NaO6RuSr3 [R-3c, no. 167]; DFT (r2SCAN); bulk elastic modulus 104 GPa
HgCd4S5 [R3m], start: r²SCAN; GW (G0W0@r2SCAN); theoretical energy gap 1.6 eV
Tb5Te4Tl [I4/m, no. 87]; r2SCAN+rVV10; bulk elastic modulus 66 GPa
Ba2Nb4O18Ti3 [P21/c, no. 14]; DFT (r2SCAN); theoretical density 5.20 g cm⁻³; decomposition energy ΔEd (compound minus competing phases) -3 meV per atom; atomization energy per atom 6.71 eV per atom
Al11Ba [I41/amd, no. 141], (101) slab; DFT (r2SCAN); surface energy per unit area 0.8 J/m2
Ga4O7Pb [C2/c, no. 15]; r2SCAN, harmonic; min ω_opt(Γ) (r2SCAN, < 0 if imaginary) 50 cm-1; ω_max(Γ) (r2SCAN, no LO-TO splitting) 818 cm-1; lowest phonon frequency at cell-doubling wave vectors from r2SCAN (negative values denote imaginary modes) 17 cm-1; softest unstable phonon frequency calculated with the r2SCAN functional (negative, or 0 if there is none) 0 cm-1; highest r2SCAN phonon frequency 834 cm-1; average phonon frequency (r2SCAN) 352 cm-1
double perovskite Ba2CaO6Te; hybrid DFT (HSE06); heat of formation -2.4 eV per atom
Mn3O8Zn2 [P4332, no. 212]; DFT (r2SCAN) (remark: the magnetic order is undecided); maximum local magnetic moment 2.42 Bohr magnetons; saturation magnetisation μ_0M_s 0.00 T; energy of the lowest non-ferromagnetic order relative to the ferromagnetic state -1.6 meV per magnetic atom
Ag2HfO8P2 [P-3, no. 147]; r2SCANh; magnetization M 0.0 μ_B/atom
Bi3NbO7 [C2221, no. 20], N interstitial defect; the study of a defect (r2SCAN, against HSE06's band edges); defect formation energy for a midgap Fermi level, minimized over the allowed atomic chemical potentials 3.68 eV; interstitial formation energy at mid-gap (elemental reference) 2.65 eV
ordered MgTe0.25Se0.75 [P-43m, no. 215], (110) slab; DFT (r2SCAN) (remark: from the mean of two faces 0.3 eV apart); ionization potential (semilocal DFT) 6.36 eV; electron affinity (semilocal DFT) 3.64 eV
pyrochlore Ir2O7Tl2; DFT (r2SCAN); heat of formation -0.9 eV per atom
BeCdGe2P4 [I-4, no. 82]; r2SCAN+rVV10; cell volume per atom 20 A^3/atom
Mg4NaO12V3 [I-42d, no. 122]; r2SCAN+U; theoretical density 3.41 g cm⁻³; decomposition energy ΔEd (compound minus competing phases) -24 meV per atom
Ag5Pd6Sb [Immm, no. 71], (100) slab; DFT (r2SCAN); surface energy per unit area 1.2 J/m2
NbP27Zr26 [Fm-3m, no. 225]; DFT (r2SCAN); theoretical energy gap 0.0 eV
B3FeRh6 [Cm, no. 8]; DFT (r2SCAN); magnetization M 0.5 μ_B/atom; vs observed: B3FeRh6 (alloy, P63mc): saturation moment per atom 0.36 μB (magnetisation measurement)
CoP3Si3 [P21, no. 4]; r2SCAN+rVV10; bulk elastic modulus 130 GPa
wurtsalt N2ZnZr; DFT (r2SCAN) (remark: no self-trapped carrier was found); self-trapping energy of the electron polaron 0.00 eV; energy gain from electron self-localization on a metal or metalloid atom 0.00 eV
AgN2Ta [I-42d, no. 122], (213) slab; DFT (r2SCAN) (remark: may be polar); surface energy per unit area 1.9 J/m2
Ca3Pd7Si4 [C2/m, no. 12], (112) slab; DFT (r2SCAN); surface energy per unit area 1.1 J/m2
UNi2Si3 [I4/mmm]; DFT (r2SCAN); maximum local magnetic moment 1.98 Bohr magnetons; saturation magnetisation μ_0M_s 0.00 T; magnitude of the spin polarisation of the Fermi-level density of states 0.00 %; energy of the lowest non-ferromagnetic order relative to the ferromagnetic state -38 meV per magnetic atom
half-Heusler FeSbTi; DFT (r2SCAN); theoretical density 6.93 g cm⁻³; decomposition energy ΔEd (compound minus competing phases) 21 meV per atom; total DOS at the Fermi energy 0.40 per eV per atom
Ga5Sb3Te3 [Pmm2, no. 25]; r2SCAN+rVV10; bulk elastic modulus 41 GPa